DFT results

In6 S1 Se5, two-dimensional (2D) nanosheet, +1% equibiaxial in-plane strain by PBE0@PBE => calculated lowest direct band-gap energy E_dir 2.791 eV
Li3 Na3 Sb2 [P3m1, #156], lattice fixed to that of Na3Li3As2 by r2SCAN meta-GGA => CBM effective mass 0.35 m_0
AlGa5N6 [P-6m2] by RPBE+D3 (remark: doubtful: it includes the strain energy of another functional's geometry) => formation energy per atom 0.01 eV/atom
Lu2 Sc2 Si3 [P-6m2, #187] by SCAN => DOS within ~0.2 eV of E_F 0.712 states/eV per atom
cassiterite (SnO2) by LAK => volume per atom 12.2 Å³ per atom; vs experimental value: volume 11.92 Å³/atom (diffraction)
TiSiC2 [P63mc], at 12 GPa by HSEsol => calculated lowest direct band-gap energy E_dir 1.553 eV
Ge1 N8 Si4 Sn1 [R3m, #160] by GFN1-xTB (tight binding) => softest optical mode frequency at q = 0 (negative if unstable) 176.6 cm⁻¹
Mn1 Na1 O2 [P-1, #2], +1% axial strain along [001] at fixed cross-section by r2SCAN meta-GGA => magnetic moment per atom 0.00 Bohr magnetons per atom
La1 Zn2 [Imma, #74], under 2 GPa pressure by r2SCAN meta-GGA => DOS within ~0.2 eV of E_F 0.718 states/eV per atom
Mo1 Ru4 [P-6m2, #187] by WC => DOS within ~0.2 eV of E_F 0.944 states/eV per atom
HfSi4C5 [R3m] by PET-OMat-S (machine-learned potential) (remark: without LO-TO splitting) => highest phonon wavenumber at q = 0 (without LO–TO splitting) 933 cm⁻¹
Al5 In3 P8 [P3m1, #156] by GGA-PBEsol => volume per atom 22.2 Å³ per atom
ZrTiS4 [P-4m2] by SevenNet-l3i5 (machine-learned potential) => formation energy per atom -1.12 eV/atom
Hf1 O6 Pb2 Zr1 [Pmm2, #25] by GGA-PBEsol => calculated lowest direct band-gap energy E_dir 2.437 eV
YAlO3 [R-3c] by GGA-PBEsol => mass density 5.417 g/cc, average nearest-neighbor distance ⟨d_NN⟩ 1.956 Å, unit cell dimension a 5.257 Å, lattice parameter c 12.60 Å, average distance from the Y site to its 12 nearest neighbors 2.625 Å; vs experimental value: YAlO3 (Pnma): density 5.37 g/cm³ (298 K, Ce-activated)
Th1 Zn2 [P6/mmm, #191] by WC => DOS within ~0.2 eV of E_F 1.106 states/eV per atom
Cd2Mn3O5 [I4/mmm] by MACE-MPA-0 (machine-learned potential) => VRH shear modulus G 53.30 GPa, VRH Young's modulus 143.2 GPa, C11 238.3 GPa, C12 107.0 GPa, C13 122.2 GPa, C33 196.7 GPa
In5Ga2PAs6 [R3m] by SevenNet-0 (machine-learned potential) => formation energy per atom -0.25 eV/atom
Ge1 Ni1 Pd1 Si1 [Pm, #6] by GGA-PBEsol => DOS within ~0.2 eV of E_F 0.259 states/eV per atom
Ga1 N1 O2 Sr1 [P4/mmm, #123] by PET-OMat-S (machine-learned potential) => C44 15.39 GPa, Poisson's ratio (Voigt–Reuss–Hill average) 0.356, v_L (polycrystal) 5.631 km s⁻¹, shear sound speed (polycrystalline) 2.659 km s⁻¹, Θ_D (elastic) 380.0 K
F6 Mg1 Rb2 Zn1 [P4/mmm, #123] by GGA-PBEsol (remark: without LO-TO splitting) => highest phonon wavenumber at q = 0 (without LO–TO splitting) 415 cm⁻¹
Cu3Au-type MnZn3, AFM stacking of FM (001) layers by RPBE => magnetic moment per atom 0.00 Bohr magnetons per atom
Hf2 Se8 Ta1 Zr1 [P2/m, #10], uniaxially strained by +1% along [010] by r2SCAN+D3(BJ) => maximum distance from Ta to its first-shell neighbors 2.629 Å
Mn3 Ni2 Pt3 [P4mm, #99], lattice fixed to that of Mn3Co3Ni2 by GGA-PBEsol => average nearest-neighbor distance ⟨d_NN⟩ 2.348 Å, average distance from the Pt site to its 12 nearest neighbors 2.518 Å